First-principles data

Formula, Symmetry, System, Functional, Remark, Result, measured
(010)-oriented monoclinic MnMgS₂ surface, "Cm, No. 8", 3.6 Å thick film, GGA-PBE, not the ground state, magnetic moment 1.25 Bohr magnetons per atom, -
WSeTe, P63mc, "sheet, 1 layer", GGA-PBE, doubtful, E_vac − E_VBM 4.52 eV, -
ε-molybdenum(VI) oxide, -, "vanadium on the molybdenum site, site fraction 1/8", rev-vdW-DF2, doubtful, net magnetic moment of the simulation cell (spin only) 0.304 μB; maximum local spin moment 0.083 μB, -
trigonal palladium thiophosphate, "P3̄m1, No. 164", "2D slab, 1-layer slab", r²SCAN, -, CBM depth below vacuum 4.64 eV, -
(010)-oriented monoclinic La₅Ca surface, "C2/m, No. 12", 7.5 Å thick film, GGA-PBEsol, -, density of states within about 0.2 eV of the Fermi energy 1.738 states/eV per atom, -
2H graphite (carbon), -, "substitutional silicon dopant (site 1 of 2), site fraction 1/36", PET-OMat-S (machine-learned potential), doubtful: it includes the strain energy of another functional's geometry, substitution energy E_sub 4.56 eV, -
niningerite (magnesium sulfide), -, "(001) slab, 10.4 Å thick film", HSE06@PBE, -, E_vac − E_VBM 6.24 eV, -
bcc iron, "Im3̄m, No. 229", -, MACE-MPA-0 (machine-learned potential), -, volume 11.9 A^3/atom, "volume 11.64 Å³/atom (10 K, diffraction)"